compound; space group; method; result; measured
LiOH; P4/nmm; rev-vdW-DF2; volume 9.0 Å3/atom; volume = 9.08 Å³/atom (diffraction)
Li3BeBrF4; R3m, no. 160; r2SCAN; calculated minimum vertical gap between the valence and conduction bands 6.66 eV; -
Cs3In8Pb intermetallic; I-4m2, no. 119; r2SCAN; formation energy from the elements -0.23 eV atom⁻¹; -
CsCl-type caesium iodide; Pm-3m, no. 221; HSE06; calculated energy band gap 4.96 eV; band gap = 6.2 eV
Sm2MnRu2RhSi4; C222, no. 21; r2SCAN; bulk modulus 147 GPa; -
CmBO3; R-3c; r2SCAN+rVV10; "mass per unit volume 7.86 g/cm3; energy relative to the most stable decomposition products 54 meV per atom; cohesive energy per atom 6.98 eV atom⁻¹"; -
Fe2GaCrO6 (iron gallium chromium oxide); Pc, no. 7; r2SCAN+U; "maximum atomic magnetic moment μ_max 3.90 μ_B; net magnetization 0.00 T; lowest energy among non-FM spin configurations, referenced to FM -131 meV per magnetic atom"; -
tetragonal caesium azide; -; derived from the RPA on formation and cohesion (on PBEsol's orbitals); formation energy per nitrogen atom in the random phase approximation -0.03 eV; -